Simulation summary

Ge8SSe7 (Pm) (+1.2% biaxial strain in the (001) plane) was studied in HSE06@PBE, where its calculated band-gap energy equals 1.5 eV. orthorhombic ordered W0.25Mo0.75Te2 (No. 44) was studied in r2SCAN+rVV10 (remark: doubtful), where its hole conductivity effective mass (directional harmonic mean) equals 1.377 mₑ. A free-standing 2D crystal of SnBiSbTe4 (in-plane uniaxial ε = +1%, ⊥ shortest lattice translation) was studied in LDA, where its electron band mass equals 0.10 mₑ. Within PBE, orthorhombic AuCuO4 (No. 38) is found to have a V/N of 12 Å³/atom. Within PBE, trigonal NiPtSe2 (No. 164) (using the ZnPtSe2 cell parameters) is found to have a calculated band-gap energy of 0.0 eV. Within LDA, trigonal Hg3S2Se (No. 164) is found to have a heat of formation of -0.2 eV per atom. monoclinic Pt3PdGeSi3 (No. 6) (biaxial ε∥ = -1.5%, (010) plane) was studied in PET-OMAD-S (machine-learned potential), where its V/N equals 15 Å³/atom. Within LDA, Cu2Cr2PAs (P4mm) (+5.4% shear strain between [110] and [001]) is found to have a magnetic moment per atom of 0.0 μB/atom. Within PET-MAD-S 1.6 (machine-learned potential), orthorhombic Nb2Ru4CuAl3 (No. 38) (biaxial ε∥ = -1.6%, (010) plane) is found to have an E_strain of 7.368 meV atom⁻¹ and a mean in-plane normal stress in the tension-positive convention of -5.354 GPa. orthorhombic ordered Zr0.5Ti0.5O2 (No. 65) (biaxial ε∥ = -0.8%, (100) plane) was studied in PBEsol (remark: without LO-TO splitting), where its highest phonon wavenumber at q = 0 (without LO–TO splitting) equals 798 cm⁻¹. When unstrained Zr0.5Ti0.5O2 (alloy, Pbcn) is measured, the highest zone-centre phonon is 799 cm⁻¹ (Raman spectroscopy). tetragonal CdSnS2 (No. 99) (at a pressure of 1 GPa) was studied in rev-vdW-DF2, where its N(E) within ~0.2 eV of EF equals 0.183 states/eV per atom and its average band velocity magnitude at EF equals 3.914 10⁵ m/s. γ-TiCu (P4/nmm) (+1.6% uniaxial strain along [100], other dimensions held) was studied in PBE, where its ⟨dNN⟩ equals 2.624 Å, its minimum first-shell distance around Ti equals 2.659 Å and its longest Ti–X distance (X = first-shell neighbor) equals 3.177 Å. Within PBE+D3(BJ), hexagonal VMoS4 (No. 187) (using the TaMoS4 cell parameters) is found to have a N(E) within ~0.2 eV of EF of 0.268 states/eV per atom, a degree of spin polarisation around EF of -51.88 % and a maximum atom-resolved spin moment of 0.759 μ_B. Within PBE+D3(BJ), trigonal ReMoS2Te2 (No. 156) (biaxial ε∥ = +1%, (0001) plane) is found to have a strain perpendicular to the (0001) plane of -0.679 %. Within PBE+D3(BJ), hexagonal WMoS2Se2 (No. 187) (biaxial ε∥ = +1%, (0001) plane) is found to have an E_strain of 2.912 meV atom⁻¹ and a mean in-plane normal stress in the tension-positive convention of 2.486 GPa. Within PBEsol, In4YSc3N8 (P3m1) is found to have a calculated band-gap energy of 1.0 eV. orthorhombic Bi2PbSnO6 (No. 25) was studied in SevenNet-l3i5 (machine-learned potential), where its heat of formation equals -1.1 eV per atom. hexagonal Ag3Cl2Br (No. 187) was studied in MACE-MPA-0 (machine-learned potential), where its heat of formation equals -0.5 eV per atom. orthorhombic Sc2InAlN4 (No. 65) was studied in SevenNet-l3i5 (machine-learned potential), where its V/N equals 11 Å³/atom. Within WC, orthorhombic TiNbSi4 (No. 38) is found to have a N(E) within ~0.2 eV of EF of 0.404 states/eV per atom. Rh3Si2 (P-3m1) (-2% biaxial strain in the (0001) plane) was studied in PBEsol, where its calculated band-gap energy equals 0.0 eV. Within PBE, rhombohedral Ba2BiTaO6 (under biaxial strain of +2% in the (0001) plane, other dimensions fixed) is found to have an electron band mass of 0.51 mₑ. Within PET-OMat-S (machine-learned potential), cubic ZrZn3 (No. 221) is found to have an isotropic aggregate VP of 4.489 km s⁻¹, a polycrystalline transverse sound velocity of 2.306 km s⁻¹ and a θD^el of 299.9 K. Within PBEsol, MgAl3 (Cmmm) is found to have a V/N of 18 Å³/atom.